{"formula": "MgCdSe2", "sg": "P4/mmm", "xc": "rev-vdW-DF2", "average volume per atom [Å³/atom]": 22}
{"formula": "Sc4SiSeS2", "sg": "P2/m", "xc": "PBEsol", "min. optical phonon freq. at Γ (imag. as negative) [cm^-1]": 118.9, "total EPC strength λ": 0.306, "electron mean free path at 300 K [nm]": 7.715}
{"formula": "Ru5Ge", "sg": "P2/m", "xc": "r2SCAN", "near-Fermi-level density of states (DOS, window half-width ≈ 0.4 eV) [states/eV per atom]": 1.022, "frequency of the highest optical mode at Γ in the computed cell [cm^-1]": 246.3}
{"formula": "CaPtAu2", "sg": "P4/mmm", "xc": "HSE06", "remark": "without LO-TO splitting", "maximum zone-center phonon frequency (no LO-TO splitting) [cm^-1]": 242}
{"formula": "BN", "sg": "Fmm2", "case": "sheared by +1.8% between the [001] and [010] axes", "xc": "r2SCAN+rVV10", "remark": "without LO-TO splitting", "maximum zone-center phonon frequency (no LO-TO splitting) [cm^-1]": 1373, "measured": "unstrained BN (hexagonal, AA' stacking, P63/mmc): highest zone-centre phonon 1367 cm⁻¹ (infrared spectroscopy)"}
{"formula": "InGa5N5As", "sg": "P3m1", "xc": "PET-OMat-S+D3(BJ) (machine-learned potential)", "elastic constant C44 [GPa]": 54.38, "Poisson's ratio (Voigt–Reuss–Hill average)": 0.293, "HV (empirical estimate) [GPa]": 9.435, "polycrystalline P-wave velocity [km s⁻¹]": 5.898, "polycrystalline shear wave velocity [km s⁻¹]": 3.191, "Debye temperature ΘD from the average sound velocity [K]": 442.9}
{"formula": "Sb2S5", "sg": "Fdd2", "xc": "PBEsol", "polycrystalline shear wave velocity [km s⁻¹]": 1.022, "Debye temperature ΘD from the average sound velocity [K]": 103.0}
{"formula": "MgZnTe2", "sg": "Pmc21", "case": "+2.4% biaxial strain in the (100) plane", "xc": "PBEsol", "low-frequency dielectric constant": 10}
{"formula": "MgAgCl3", "sg": "R-3", "case": "biaxially strained by +1.5% in the (0001) plane", "xc": "PET-OMAD-S+D3(BJ) (machine-learned potential)", "strain-induced change in total energy [meV/atom]": 1.567, "mean in-plane stress σ∥ (positive = tensile) [GPa]": 0.716}
{"formula": "TaNbAu2", "sg": "P4/mmm", "case": "on the lattice of TaNbPd2", "xc": "LDA", "theoretical bandgap energy [eV]": 0.0}
{"formula": "TiAl3-type TaPd3", "case": "biaxially strained by -1.5% in the (001) plane", "xc": "WC", "near-Fermi-level density of states (DOS, window half-width ≈ 0.2 eV) [states/eV per atom]": 0.352, "⟨vF⟩ [10⁵ m/s]": 5.337, "strain-induced change in total energy [meV/atom]": 7.888, "mean in-plane stress σ∥ (positive = tensile) [GPa]": -5.672}
{"formula": "RbAgH2Cl4", "sg": "I222", "xc": "r2SCAN", "remark": "doubtful", "directionally averaged hole effective mass (harmonic mean) [mₑ]": 3.175}
{"formula": "Fe3Al", "sg": "Fm-3m", "case": "biaxially strained by +1% in the (001) plane", "xc": "WC", "near-Fermi-level density of states (DOS, window half-width ≈ 0.2 eV) [states/eV per atom]": 0.945, "⟨vF⟩ [10⁵ m/s]": 2.489, "degree of spin polarisation around EF [%]": -44.83, "max. atomic spin moment ms [μB]": 2.386, "measured": "unstrained Fe3Al (D03, Fm-3m): ordered moment 1.46 μB (for Fe, Fe1 site)"}
{"formula": "FeCo4Mn", "sg": "P6/mmm", "case": "[0001] axis strained uniaxially by +2.4%", "xc": "SevenNet-0 (machine-learned potential)", "strain-induced change in total energy [meV/atom]": 5.045, "uniaxial stress σ (positive in tension) [GPa]": 6.040}
{"formula": "Zn3Ge", "sg": "Pm-3m", "xc": "PBEsol", "near-Fermi-level density of states (DOS, window half-width ≈ 0.2 eV) [states/eV per atom]": 0.357, "Hill-averaged shear modulus GH [GPa]": 6.56, "aggregate Young's modulus Y (VRH) [GPa]": 19.14, "elastic constant C11 [GPa]": 115.3, "elastic constant C12 [GPa]": 60.18, "elastic constant C44 [GPa]": 0.93}
{"formula": "AsCl2Br", "sg": "P1", "xc": "rVV10", "enthalpy of formation [eV atom⁻¹]": -0.8}
{"formula": "ZrSnSSe3", "sg": "P3m1", "case": "at p = 0.5 GPa", "xc": "HSE06+D3", "average volume per atom [Å³/atom]": 25}
{"formula": "Sc3CuO", "sg": "Pm-3m", "xc": "LDA", "average volume per atom [Å³/atom]": 15}
{"formula": "AgIn3Sb2Te2", "sg": "P-4m2", "case": "biaxially strained by +3% in the (001) plane", "xc": "PET-OMAD-S+D3(BJ) (machine-learned potential)", "average volume per atom [Å³/atom]": 33}
{"formula": "ScZrRu2", "sg": "P4/mmm", "xc": "LDA", "near-Fermi-level density of states (DOS, window half-width ≈ 0.2 eV) [states/eV per atom]": 0.365, "⟨vF⟩ [10⁵ m/s]": 7.051}
{"formula": "Zn2SnSiSb4", "sg": "I-4", "xc": "r2SCAN", "enthalpy of formation [eV atom⁻¹]": -0.1}
{"formula": "SnBi2Te4", "sg": "R-3m", "xc": "r2SCAN+rVV10", "enthalpy of formation [eV atom⁻¹]": -0.3, "measured": "formation enthalpy -170.5 kJ/mol, or -0.2524 eV/atom (298 K, EMF)"}
{"formula": "ScTaN2O", "sg": "Pmc21", "xc": "HSE06", "average electron effective mass [mₑ]": 0.70}
{"formula": "Ga3AlPN3", "sg": "Pm", "case": "uniaxially strained by +1.6% along [100], zero transverse strain", "xc": "PBEsol", "theoretical bandgap energy [eV]": 0.0}
{"formula": "NaSe", "sg": "C2/m", "xc": "LC-ωPBE", "theoretical direct band gap [eV]": 6.906}
{"formula": "Cs2SiP2", "sg": "Ibam", "xc": "HSE06", "theoretical direct band gap [eV]": 2.425}
{"formula": "Ti2CuAl", "sg": "Amm2", "case": "cell parameters taken from Sc2CuAl", "xc": "BLYP", "near-Fermi-level density of states (DOS, window half-width ≈ 0.2 eV) [states/eV per atom]": 1.504, "⟨vF⟩ [10⁵ m/s]": 1.790}
{"formula": "SrCuSeF", "sg": "P4/nmm", "case": "[110] axis strained uniaxially by -2%", "xc": "PET-OMAD-S (machine-learned potential)", "strain-induced change in total energy [meV/atom]": 1.537, "uniaxial stress σ (positive in tension) [GPa]": -1.418}
{"formula": "BeAg2GeO4", "sg": "I-4", "xc": "PBEsol", "enthalpy of formation [eV atom⁻¹]": -1.3}
{"formula": "TiTa2W", "sg": "P4/mmm", "xc": "SevenNet-l3i5 (machine-learned potential)", "Hill-averaged shear modulus GH [GPa]": 35.01, "aggregate Young's modulus Y (VRH) [GPa]": 98.68, "elastic constant C11 [GPa]": 238.7, "elastic constant C12 [GPa]": 161.5, "elastic constant C13 [GPa]": 157.0, "elastic constant C33 [GPa]": 210.9}
{"formula": "RbAuC2", "sg": "P42/mmc", "xc": "PBEsol", "frequency of the highest optical mode at Γ in the computed cell [cm^-1]": 2021}
{"formula": "Si4GeSn3", "sg": "Pmm2", "case": "at 0.5 GPa", "xc": "HSE06", "theoretical direct band gap [eV]": 0.505}